Simulation summary

| crystal | space group | case | theory | remark | result | experiment |
|---|---|---|---|---|---|---|
| Au2In6Sn | P-3m1 | P3m1 order with 33% unlike pairs | PET-MAD-S 1.6 (machine-learned potential) | - | second-order elastic constant C11 66.97 GPa; second-order elastic constant C12 44.46 GPa; second-order elastic constant C13 47.35 GPa; second-order elastic constant C33 79.32 GPa; second-order elastic constant C44 1.61 GPa; highest Gamma-point phonon wavenumber of the calculated cell 125.8 cm^-1 | - |
| NaNiS2 | C2/c | - | PBEsol | - | frequency of the lowest Γ-point optical mode (negative values denote imaginary frequencies) 71.35 cm^-1 | - |
| La2WO6 | P2_12_12_1 | - | r2SCAN | - | average volume per atom 14.9 Å³ per atom | La2WO6 (Pmn21): volume 15.04 Å³/atom (298 K, diffraction) |
| YAgMnO4 | Pbcm | - | PBE+U | - | average volume per atom 12.6 Å³ per atom | - |
| ordered Sn0.5Ge0.5Se | Pmc2_1 | +2% uniaxial strain along [100], other dimensions held | LDA | - | me* 0.34 m_e | - |
| Tb2BiO2 | I4/mmm | +1.5% biaxial strain in the (100) plane | WC | - | computed band-gap energy 0.00 eV | - |
| LaScAl2O6 | P-3m1 | +1% biaxial strain in the (10-10) plane | PBE0 | - | computed band-gap energy 5.75 eV | - |
| NaLaRu2O6 | P4/mmm | - | PBEsol | - | average volume per atom 11.7 Å³ per atom | - |
| Mg2HgIn2Pb | Pm | -3% biaxial strain in the (010) plane | PBEsol | - | cell length a 6.379 Å; b 4.646 Å; c 9.511 Å; crystal density 8.087 g cm⁻³; average nearest-neighbor distance 3.048 Å; shortest In–X distance (X in the first shell) 3.067 Å | - |
| TiSiO4 | C2 | - | RPBE | doubtful | me* 6.40 m_e | - |
| Pb2TiHfO6 | P4/mmm | - | HSE03 | - | computed smallest direct gap 2.609 eV | - |
| MnGa2Al | Fm-3m | - | rSCAN | not the ground state | total magnetic moment per atom 1.00 Bohr magnetons per atom | - |